TaV2S5Se (P3m1)
functional: r2SCAN+D3(BJ)
remark: doubtful; without LO-TO splitting
ω_max(Γ): 425 cm-1

HgZn3SSe3 (Cm)
functional: r²SCAN
remark: without LO-TO splitting
ω_max(Γ): 295 cm-1

CaCdSi (P63/mmc)
functional: vdW-DF3-opt2
remark: without LO-TO splitting
ω_max(Γ): 289 cm-1

TaNb5 (Cmmm)
functional: r²SCAN
remark: without LO-TO splitting
ω_max(Γ): 184 cm-1

Ca2AsSb2 (Immm)
functional: MACE-MPA-0 (machine-learned potential)
remark: without LO-TO splitting
ω_max(Γ): 173 cm-1

TiPtAu2 (P4/mmm)
functional: HSE
remark: without LO-TO splitting
ω_max(Γ): 217 cm-1

copper(I) dicyanamide (Cmcm), +2% biaxial strain in (010), no Poisson relaxation
functional: rVV10
remark: doubtful: it relaxed to a cell whose proportions differ from the given one's by over 8%; without LO-TO splitting
ω_max(Γ): 2358 cm-1
lab value: unstrained CuC2N3 (Cmcm): highest zone-centre phonon 2294 cm⁻¹ (powder, Raman and infrared spectroscopy)

NiAs-type IrSn
functional: r²SCAN
remark: without LO-TO splitting
ω_max(Γ): 172 cm-1

TiAlO3 (R-3), at the lattice parameters of TiRuO3
functional: MACE-MPA-0 (machine-learned potential)
remark: doubtful: it relaxed to a cell whose proportions differ from the given one's by over 8%; without LO-TO splitting
ω_max(Γ): 591 cm-1

ZnAg3Zr4Bi4 (I4mm), on the lattice of Mg3ZnZr4Bi4
functional: GGA-PBEsol
remark: without LO-TO splitting
ω_max(Γ): 205 cm-1

Al2TaC3 (P-3m1), ε_biax = +1% in the (10-10) plane
functional: r²SCAN
remark: without LO-TO splitting
ω_max(Γ): 678 cm-1

HfZrRu2Sb2 (P-4m2)
functional: GGA-PBEsol
remark: without LO-TO splitting
ω_max(Γ): 204 cm-1